{"compound": "AlRh₇Ni₆Ag₂", "space_group": "I4̄2m", "method": "MACE-MPA-0 (machine-learned potential)", "K_0 [GPa]": 189}
{"compound": "NbPt₂Pd₆", "space_group": "C2/m", "system": "(001) surface plane, film 11.8 angstroms in thickness", "method": "PBEsol", "electronic density of states near the Fermi level (within about 0.2 eV) [states/eV per atom]": 0.977}
{"compound": "Pd5Ag2CuAuSn3", "space_group": "Cm", "method": "r2SCAN", "mean atomic volume [Å3/atom]": 16.8}
{"compound": "ZnAlSbTe", "space_group": "R3m", "system": "(112̄0) surface plane, film 4.3 angstroms in thickness", "method": "HSE06", "theoretical band gap [eV]": 2.52}
{"compound": "Zn₇S₄Se₃", "space_group": "R3", "system": "point defect Cl_Se, substituted fraction x = 1/6", "method": "N12", "theoretical largest gap near E_F [eV]": 1.942, "theoretical gap between the highest occupied and lowest unoccupied levels [eV]": 0.000}
{"compound": "LaPt2Ga", "space_group": "P63/mmc", "method": "HISS", "theoretical band gap [eV]": 0.00}
{"compound": "CsAlH₂", "space_group": "Cmcm", "system": "(100) surface plane, film 11.9 angstroms in thickness", "method": "vdW-DF3-opt2", "conduction band minimum below the vacuum level [eV]": 2.38}
{"compound": "Sc2Zn3Al", "space_group": "P63/mmc", "method": "PBEsol", "electronic density of states near the Fermi level (within about 0.4 eV) [states/eV per atom]": 0.778, "Hill shear modulus [GPa]": 62.03, "Young's modulus E in the Hill approximation [GPa]": 152.2, "c11 [GPa]": 174.3, "c12 [GPa]": 55.53, "c13 [GPa]": 48.94}
{"compound": "Cd₂Zn₃O₅", "space_group": "Imm2", "system": "point defect Cu_Zn (site 1 of 2), substituted fraction x = 1/9", "method": "MACE-MPA-0 (machine-learned potential)", "substitution energy E_sub [eV]": 2.31}
{"compound": "Y₃TaPt₁₂", "space_group": "P4/mmm", "system": "point defect Ta_Y× (site 2 of 2), 32-site supercell, all Δμ = 0 relative to the elemental phases", "method": "r2SCAN", "E_f [eV]": 1.40}
{"compound": "K₂FeGeTe₄", "space_group": "I4̄2m", "system": "point defect V_Fe×, 32-site supercell, all Δμ = 0 relative to the elemental phases", "method": "MACE-MPA-0 (machine-learned potential)", "E_f [eV]": 0.18}
{"compound": "Nb4GaSb2", "space_group": "I4/mcm", "system": "(101) surface, 11.2 Å film", "method": "HSE06", "electronic density of states near the Fermi level (within about 0.2 eV) [states/eV per atom]": 0.410}
{"compound": "Heusler MgNi₂In", "system": "point defect Pb_Mg, substituted fraction x = 1/8", "method": "r2SCAN", "electronic density of states near the Fermi level (within about 0.4 eV) [states/eV per atom]": 0.572}
{"compound": "Sr4MgZnAs4", "space_group": "Cm", "method": "PBEsol", "formation energy from the elements [eV per atom]": -1.01}
{"compound": "Zr₃Nb₂Ge₃", "space_group": "P6₃/mcm", "system": "point defect Ga_Ge, substituted fraction x = 1/12", "method": "r2SCAN", "electronic density of states near the Fermi level (within about 0.4 eV) [states/eV per atom]": 0.533}
{"compound": "HgZnS2", "space_group": "Pmc21", "system": "(010) surface, 20.7 Å film", "method": "HSEsol", "remark": "doubtful: it includes the strain energy of another functional's geometry", "specific surface energy [J m-2]": 0.28}
{"compound": "CaPtZn₃", "space_group": "Cmcm", "method": "PBEsol", "min. optical phonon freq. at Γ (imag. as negative) [cm^-1]": 45.48}
{"compound": "CdIn₄As₄Se", "space_group": "R3m", "system": "(112̄0) surface plane, film 6.5 angstroms in thickness", "method": "HSE06", "VBM depth below vacuum [eV]": 5.38}
{"compound": "BaNb₄O₆", "space_group": "P4/mmm", "system": "point defect Pb_Nb (5-fold site), 12.5% Pb doping", "method": "r2SCAN+SOC", "electronic density of states near the Fermi level (within about 0.4 eV) [states/eV per atom]": 0.218}
{"compound": "A-lanthana", "method": "HSE06", "lattice parameter a [Å]": 3.919, "lattice constant c [Å]": 6.139, "measured": "a = 3.935, c = 6.128 Å"}
{"compound": "Rb₂ZnAsH", "space_group": "P2₁/m", "system": "(100) surface plane, film 13.4 angstroms in thickness", "method": "r2SCAN", "conduction band minimum below the vacuum level [eV]": 0.59}
{"compound": "MgIn9Ga2", "space_group": "P4/mmm", "method": "PBEsol", "lattice parameter a [Å]": 4.368, "lattice constant c [Å]": 15.05}
{"compound": "Cu5Sb", "space_group": "C2/m", "system": "Bi substituting for Sb, 1 in 6", "method": "BEEF-vdW", "remark": "doubtful: it includes the strain energy of another functional's geometry", "substitution energy E_sub [eV]": 0.65}
{"compound": "Te₂SeO₇", "space_group": "Pmn2₁", "system": "2D form, 2-layer stack", "method": "r2SCAN", "conduction band minimum below the vacuum level [eV]": 4.85}
{"compound": "TiPtSi", "space_group": "P63mc", "system": "Au substituting for Pt, 1 in 12", "method": "PBEsol", "electronic density of states near the Fermi level (within about 0.4 eV) [states/eV per atom]": 0.454}
{"compound": "Heusler-type trimanganese silicide", "system": "point defect Bi_Si, 25% Bi doping", "method": "HSE06", "remark": "doubtful: the cells may be in different spin or electronic states, so their differences needn't come from the stated change", "electronic density of states near the Fermi level (within about 0.4 eV) [states/eV per atom]": 0.532, "DOS spin polarization near E_F [%]": -64.15, "total spin magnetic moment of the cell [Bohr magnetons]": 48.87, "maximum atom-resolved spin moment [Bohr magnetons]": 4.343}
{"compound": "Co₃Pd₃HfGe₄", "space_group": "Pm", "method": "PET-OMat-S (machine-learned potential)", "polycrystalline shear wave velocity [km s⁻¹]": 2.308, "Debye temperature from elastic constants [K]": 315.1}
{"compound": "PtCu₃", "space_group": "Pm3̄m", "method": "optB88-vdW", "electronic density of states near the Fermi level (within about 0.4 eV) [states/eV per atom]": 0.488}
{"compound": "Rh₂AgSn₄", "space_group": "R3̄m", "method": "LDA", "remark": "doubtful: it includes the strain energy of another functional's geometry", "formation energy from the elements [eV per atom]": -0.33}
{"compound": "Mg₄Rh₂Ag₃", "space_group": "P3̄m1", "system": "(101̄0) surface plane, film 3.8 angstroms in thickness", "method": "PBEsol", "remark": "doubtful", "work function [eV]": 3.64}
{"compound": "LaAuGe", "system": "(11-20) film, about 9 Å thick (on the ordered crystal's own axes), with Ag for the outermost Au", "method": "HISS", "work function [eV]": 3.48}
{"compound": "Ra₂YOsO₆", "space_group": "Fm3̄m", "method": "MS0", "remark": "not the ground state", "maximum atom-resolved spin moment [Bohr magnetons]": 2.069}